{"formula": "Li₂PtO₃", "sg": "C2/m", "xc": "r²SCAN", "atomic volume [Å³ per atom]": 9.3}
{"formula": "Nb₅W₃", "sg": "R32", "xc": "DFT-LDA", "atomic volume [Å³ per atom]": 16.9}
{"formula": "Na₂AgAuS₂", "sg": "P6̄m2", "xc": "HSE", "atomic volume [Å³ per atom]": 20.9}
{"formula": "delafossite AgInO₂", "case": "-1% strain applied along the [112̄0] axis", "xc": "MACE-MPA-0 (machine-learned potential)", "atomic volume [Å³ per atom]": 15.5, "lab value": "unstrained AgInO2 (R-3m): volume 14.63 Å³/atom (diffraction)"}
{"formula": "Ti₂CuAl₃", "sg": "R3̄m", "xc": "DFT-LDA", "atomic volume [Å³ per atom]": 14.5}
{"formula": "MgLa₂TiO₆", "sg": "C2/m", "xc": "MACE-MPA-0 (machine-learned potential)", "atomic volume [Å³ per atom]": 12.4, "lab value": "MgLa2TiO6 (P21/c): volume 12.10 Å³/atom (diffraction)"}
{"formula": "AgNi₂Cu₃", "sg": "P6/mmm", "xc": "PET-OMat-S (machine-learned potential)", "atomic volume [Å³ per atom]": 13.3}
{"formula": "Lu2SbTe", "sg": "C2/m", "xc": "PET-OMAD-S (machine-learned potential)", "remark": "doubtful: it relaxed to a cell whose proportions differ from the given one's by over 8%", "atomic volume [Å³ per atom]": 27.4}
{"formula": "BaMgAsF", "sg": "P4/nmm", "xc": "r²SCAN", "atomic volume [Å³ per atom]": 23.2}
{"formula": "Ru₇Rh", "sg": "Fmm2", "xc": "MACE-MPA-0 (machine-learned potential)", "atomic volume [Å³ per atom]": 13.9}
{"formula": "In3Te4", "sg": "R-3m", "xc": "HSE06+D3(BJ)", "atomic volume [Å³ per atom]": 29.0}
{"formula": "GaAsO₃", "sg": "R3m", "xc": "DFT-LDA", "atomic volume [Å³ per atom]": 12.2}